First-principles data

At the HSE06+D3(BJ) level, monoclinic ferrocene (C$_{10}$H$_{10}$Fe) (external pressure of 2 GPa) (remark: without LO-TO splitting) shows an ω$_{max}$(Γ) of 3306 cm^-1. In the lab, C10H10Fe (P21/c) at ambient pressure shows a highest zone-centre phonon of 3101 cm⁻¹ (single crystal, 295 K, ATR-FTIR).